First-principles data

When trigonal Pb2AlCl7 (space group P31m, no. 157) is calculated with HSE06, the calculated minimum direct band gap is 4.47 eV.

We ran r2SCAN+rVV10 on monoclinic ordered Mg0.8Hg0.2S (space group C2/m, no. 12) and found that its net spin moment is 0.00 μB/atom.

When hexagonal TbB2 (space group P6/mmm, no. 191) is calculated with PBE (remark: 4f moments left out), the net spin moment is 0.00 μB/atom.

When rhombohedral NaNiMoF6 (space group R3, no. 146) is calculated with r2SCAN+U, the D_calc is 4.00 g cm⁻³.

We ran PBEsol+DMFT at 600 K, paramagnetic on rhombohedral YFe(BO3)2 (space group R32, no. 155) (double counting: following, kelvin: 600) and found that its E_g (DMFT, paramagnetic) is 4.2 eV, its DMFT long-time local moment along one axis in the paramagnetic state, maximum over sites is 4.7 μB and its maximum instantaneous local moment along a single axis (DMFT) is 4.77 μB.

We ran HSE06 on half-Heusler TiRhSb and found that its calculated minimum direct band gap is 2.40 eV.

When Li2Sc2CS2 (space group R-3m) is calculated with r2SCAN, the shear modulus μ is 64.5 GPa and the E is 155 GPa.

When rhombohedral Sn2P2S6 (space group R-3, no. 148) is calculated with r2SCAN+rVV10, the D_calc is 3.39 g cm⁻³, the energy relative to the most stable decomposition products is 65 meV per atom and the E_coh is 3.61 eV per atom. In experiments on Sn2P2S6 (Pc), the density is 3.54 g/cm³ (298 K).

We ran r2SCAN on tetragonal VN2 (space group I4/mcm, no. 140) and found that its enthalpy of formation is -0.48 eV per atom.

When orthorhombic Na2CuTaSe4 (space group I222, no. 23) is calculated with HSE06, the calculated VBM–CBM gap is 2.61 eV.

We ran r2SCAN on orthorhombic RhIrO4 (space group Cmmm, no. 65) and found that its volume per atom is 10.5 Å³/atom.

We ran r2SCAN+U on orthorhombic Fe2ClF5 (space group Imm2, no. 44) and found that its enthalpy of formation is -2.32 eV per atom.

When cubic HfRu3B (space group Pm-3m, no. 221) is calculated with PBE, the D_calc is 11.74 g cm⁻³, the energy relative to the most stable decomposition products is -15 meV per atom, the E_coh is 7.06 eV per atom and the electronic DOS g(E_F) is 0.50 per eV per atom.

We ran PBEsol on hexagonal BaAgP (space group P-6m2, no. 187) and found that its D_calc is 6.09 g cm⁻³.

We ran r2SCAN+U on orthorhombic NiFe2O4 (space group Pmma, no. 51) and found that its largest atom-resolved magnetic moment is 3.92 μB. In the lab, NiFe2O4 (inverse spinel, Fd-3m) shows an ordered moment of 4.86 μB (for Fe, tetrahedral A site, neutron diffraction).

We ran r2SCAN+U on rhombohedral Fe7O9F3 (space group R3, no. 146) and found that its D_calc is 4.89 g cm⁻³ and its energy relative to the most stable decomposition products is 63 meV per atom.

We ran PBE on monoclinic OsSbTe (space group P21/c, no. 14) and found that its calculated minimum direct band gap is 1.11 eV.

We ran r2SCAN on orthorhombic CeReFeB6 (space group Pmmm, no. 47) and found that its volume per atom is 9.5 Å³/atom.

When monoclinic Rb2PbThF8 (space group Pm, no. 6) is calculated with an optimally tuned hybrid with spin-orbit coupling, the calculated VBM–CBM gap is 8.19 eV.

When orthorhombic FeCrV2O8 (space group Pmma, no. 51) is calculated with r2SCAN+U, the D_calc is 3.99 g cm⁻³ and the energy relative to the most stable decomposition products is 5 meV per atom.

We ran r2SCAN on trigonal BP (space group P-3m1, no. 164) and found that its bulk modulus K is 167 GPa. In the lab, BP (zinc blende, F-43m) shows a bulk modulus of 173 GPa (elastic measurements).

When hexagonal TaMoN2 (space group P63/mmc, no. 194) is calculated with r2SCAN, the bulk modulus K is 360 GPa.

When monoclinic KV5Se8 (space group C2/m, no. 12) is calculated with PBEsol, the enthalpy of formation is -0.83 eV per atom.

When tetragonal Ta3MnCo8 (space group P-4m2, no. 115) is calculated with r2SCAN, the calculated VBM–CBM gap is 0.00 eV.